r2SCAN meta-GGA run on B20 iron germanide(210) [No. 198] finished: γ_surf = 1.22 J/m²
r2SCAN meta-GGA run on LiCaAs [No. 62] finished: E_f = -1.24 eV per atom
r2SCAN meta-GGA run on ZnSeBr4 [No. 82] finished: E_f = -0.50 eV per atom
r2SCAN+rVV10 run on TiTa2O7 [No. 74] finished: volume per atom = 13.2 Å3/atom
DFT (PBEsol) run on ScAuSn4 [No. 160] finished: volume per atom = 28.5 Å3/atom
r2SCAN meta-GGA run on cubic potassium cesium antimonide finished: density = 3.43 g cm⁻³, decomposition energy (negative if stable) = -14 meV atom⁻¹, cohesive energy Ec = 1.80 eV per atom
a photovoltaic cell's simulation (drift-diffusion, with G0W0's gap and AMSET on r2SCAN's bands) run on Li2InAlTe4 [No. 82], light: 450, lifetime: 1, gap: G0W0, bands: semilocal finished: PCE under a 450 nm laser = 0.00 %
r2SCAN meta-GGA run on Ba2Fe3O7 [R3m] finished: bulk modulus K = 41 GPa
r2SCAN+U run on manganese monoxide (MnO) [No. 29] finished: maximum local magnetic moment = 4.02 μB, μ_0M_s = 0.00 T, energy gain of the FM state over the most stable alternative spin configuration = -133 meV per magnetic atom; vs measured: MnO (rocksalt with rhombohedral distortion below the Neel temperature, Fm-3m): ordered moment = 4.892 μB (for Mn)
r2SCAN+U run on Fe2GeO5 [No. 141] finished: modulus of rigidity (G) = 71 GPa, Young's modulus = 189 GPa
r2SCAN+U+rVV10 run on CoSnF4 [No. 14] finished: volume per atom = 13.8 Å3/atom
r2SCAN+rVV10 run on TaSe [No. 166] finished: magnetic moment per atom = 0.00 μ_B/atom
r2SCAN+rVV10 run on As2TeS2(100) [No. 36] (remark: perhaps lowered by a distortion) finished: γ_surf = 0.30 J/m²
HSE06 hybrid DFT run on Sr2AlGeRu2O10 [No. 13] finished: calculated energy gap = 1.11 eV
r2SCAN meta-GGA run on Zr5C4Sb [No. 51], NM calculation finished: volume per atom = 17.6 Å3/atom
r2SCAN meta-GGA run on NiPd11Tl4H3 [P4mm] finished: volume per atom = 14.1 Å3/atom
r2SCAN+U run on MnTiO2(OH)2 [Fdd2] finished: modulus of rigidity (G) = 65 GPa, Young's modulus = 163 GPa
r2SCAN meta-GGA run on Sr2SnWO6 [No. 14] finished: calculated direct gap Eg^dir = 1.12 eV
r2SCAN meta-GGA run on Mn3Pd2 [No. 71] finished: bulk modulus K = 122 GPa
r2SCAN+rVV10 fit to orders, Monte Carlo run on ZnMn3Te4 [P4/nmm], transition: Néel finished: T_N from exchange constants fitted to spin-configuration energies = 367 K
a test of r2SCAN+U's magnetic order (no splitting calculated) run on GaVO3 [No. 161] (remark: not an altermagnet) finished: HSE06 mean altermagnetic band splitting = 0.000 eV
r2SCAN meta-GGA run on Ag3ZnO2 [No. 115] finished: volume per atom = 14.6 Å3/atom
r2SCAN meta-GGA run on BiRuTcO6 [No. 163] finished: E_f = -1.36 eV per atom
r2SCAN+rVV10 run on ZnCrTiSe3S [No. 8] finished: volume per atom = 20.2 Å3/atom